DFT results

When B6InP7 (#44) is calculated with MACE-MPA-0 (machine-learned potential), the elastic Debye temperature is 568.2 K. We ran r2SCAN on the Mo-Co compound MoCo8 (#139) and found that its lowest optical phonon at the zone centre (negative if imaginary) is 154.2 cm⁻¹. We ran r2SCAN50 on cesium sodium rhodium fluoride (Cs2NaRhF6) (#225) (ε_biax = +3% in the (001) plane) and found that its theoretical band gap is 8.83 eV. We ran PBEsol on the Ba-Ag-In compound BaAgIn6 (#123) and found that its bulk modulus is 46 GPa. In the lab, unstrained IrMo (Pmma) shows a volume of 14.64 Å³/atom (diffraction). We ran r2SCAN on AuCd-type IrMo (ε_biax = -1% in the (001) plane) and found that its volume is 14.5 Å³ per atom. When MgGeP2O8 (C2/m) (+1% uniaxial strain along [001]) is calculated with HSE06, the theoretical smallest direct gap is 5.665 eV. We ran PET-OMat-S (machine-learned potential) on BaPb2S3 (P-3m1) and found that its bulk modulus is 47 GPa. We ran LDA on GeHfO4 (#65) and found that its electron effective mass is 0.36 electron masses.